Calculated properties

## paraelectric SbSI
BLYP results
remark: it relaxed far from the starting structure
mean atomic volume: 56.4 Å³ per atom
measured: volume 29.73 Å³/atom (diffraction)

## fcc Ir (Fm-3m)
r2SCAN+rVV10 results
cohesive energy: 7.60 eV atom⁻¹
measured: cohesive energy 6.93 eV per atom (sublimation energy)

## AlB2-type MnB₂ (No. 191)
r2SCAN+rVV10 results
longitudinal elastic wave velocity: 8.87 km s⁻¹
transverse speed of sound: 5.59 km s⁻¹
ΘD: 910 K
measured: Debye temperature 632 K (calorimetric, low-temperature specific heat)

## orthorhombic BaI₂ (No. 62)
MS2 results
mean atomic volume: 42.8 Å³ per atom
measured: volume 42.18 Å³/atom (diffraction)

## alpha-Fe₂O₃ (No. 167)
BEEF-vdW results
B0: 168 GPa
measured: bulk modulus 225 GPa (corundum type, Birch-Murnaghan fit, K' fixed at 4)

## yellow-phase CsSnI₃
PBE+D3 results
calculated electronic band gap: 2.03 eV

## LaCuOSe (No. 129)
PBE+D3 results
calculated electronic band gap: 1.49 eV
measured: band gap 2.8 eV (direct)

## half-Heusler MnPtSn (F-43m)
rev-vdW-DF2 results
net spin moment: 1.20 μ_B/atom
measured: saturation moment per atom 1.17 μB (C1b)

## HoIr (No. 221)
MS2 results
lattice parameter a: 3.360 Å
measured: a = 3.383 Å (diffraction)

## CeB₆ (No. 221)
rev-vdW-DF2 results
lattice parameter a: 4.107 Å
measured: a = 4.141 Å (cubic hexaboride)

## PdSe (No. 135)
r2SCAN+rVV10 results
lattice parameter a: 11.640 Å
lattice constant c: 7.018 Å
measured: a = 11.565, c = 6.998 Å (153 K, diffraction)

## Nd2Zr2O7 (Fd-3m)
LAK results
remark: 4f levels left out
calculated electronic band gap: 4.19 eV

## GdPd₃ (No. 221)
HSEsol results
mean atomic volume: 16.9 Å³ per atom
measured: volume 16.98 Å³/atom (diffraction)

## delafossite CuAlO₂ (No. 166)
revPBE results
static dielectric constant ε0: 9.8
measured: static permittivity 5.5 (single crystal, along c, polarized infrared reflectance)

## CsCl-type LuIr
LAK results
E_f: -1.05 eV atom⁻¹
measured: formation enthalpy -171 kJ/mol, or -0.886 eV/atom (298 K, high temperature calorimetry)

## Bi₇O₅F₁₁ (No. 5), with r2SCAN cell and atomic positions
G0W0@r2SCAN results
calculated lowest direct bandgap: 6.06 eV
measured: band gap 4.05 eV (UV-vis diffuse reflectance)